Computed values

Within LDA, Sn2SSe [Amm2, #38] (at 0.5 GPa) is found to have a calculated minimum direct band gap of 0.391 eV.
Within PBEsol, BaSrZr2O6 [R3m, #160] (+0.75% biaxial strain in the (0001) plane) is found to have a cell length a of 5.922 angstrom, a c-axis lattice parameter of 14.35 angstrom, a mass per unit volume of 5.752 g/cm3, a mean nearest-neighbour distance of 2.216 angstrom, a minimum distance from Zr to its nearest neighbors of 2.066 angstrom and a longest Zr–neighbour distance in the first coordination sphere of 2.109 angstrom.
Within PBEsol, Hf2GeSiO8 [P3m1, #156] is found to have a conduction-band effective mass of 0.60 m_0.
Within PBEsol, hexagonal close-packed Ni is found to have a cell length a of 2.447 angstrom, a c-axis lattice parameter of 4.014 angstrom, a mass per unit volume of 9.367 g/cm3, a mean nearest-neighbour distance of 2.447 angstrom, a minimum distance from Ni to its nearest neighbors of 2.447 angstrom and a longest Ni–neighbour distance in the first coordination sphere of 2.454 angstrom. Experimentally, Ni (P63/mmc) has a = 2.5, c = 4.09 Å (α, hcp). Experimentally, Ni (Fm-3m) has a density of 8.91 g/cm³ (300 K, bulk).
Within PW91, a sheet of PtSe2 is found to have a calculated minimum direct band gap of 1.525 eV.
ScAl2B3N6 [Amm2, #38] was studied in PBE+D3(BJ), where its cell volume per atom equals 9.3 Å^3/atom.
TaNbMo [P3m1] was studied in PBE, where its electronic density of states near the Fermi level (within about 0.2 eV) equals 0.964 states/eV per atom and its Fermi-surface average of vF equals 4.764 10⁵ m/s.
TiPdSi2 [P21/m, #11] (at 6 GPa) was studied in PBEsol, where its longest Ti–neighbour distance in the first coordination sphere equals 2.697 angstrom and its volume change equals -3.667 %.
Ba2FeTaO6 [Fm-3m] was studied in PBE, where its cell volume per atom equals 13.7 Å^3/atom.
Within PBE+D3(BJ), Ti2Sn2S5Te3 [Pm, #6] (+1.2% biaxial strain in the (001) plane) is found to have a longest Ti–neighbour distance in the first coordination sphere of 2.488 angstrom and an out-of-plane strain normal to (001) of -0.983 %.
Within r2SCAN, TiNbRu2 [P4/mmm, #123] (-2.25% uniaxial strain along [110]) is found to have an electronic density of states near the Fermi level (within about 0.2 eV) of 0.727 states/eV per atom, a Fermi-surface average of vF of 3.760 10⁵ m/s, a total energy per atom referenced to zero strain of 6.035 meV per atom and a uniaxial normal stress (compression negative) of -5.348 GPa.
Co2PdPt [P21/m, #11] was studied in WC, where its electronic density of states near the Fermi level (within about 0.2 eV) equals 1.080 states/eV per atom, its spin polarisation of the electronic states near the Fermi level equals -66.99 % and its largest on-site spin moment equals 1.890 μ_B.
Within PBEsol, Hf4WSi5 [R-3m, #166] (at 3 GPa) is found to have a cell volume per atom of 17.5 Å^3/atom.
Within PET-OMAD-S (machine-learned potential), MnP-type NiSi (+2.4% biaxial strain in the (100) plane) is found to have a cell volume per atom of 12.1 Å^3/atom. When unstrained NiSi (Pnma) is measured, the volume is 12.10 Å³/atom (diffraction).
Ru2FePb [Fm-3m, #225] was studied in r2SCAN, where its magnetic moment per atom equals 1.10 μB per atom.
Within LAK, SrFeCO2 [P4/mmm, #123] is found to have a magnetic moment per atom of 0.37 μB per atom.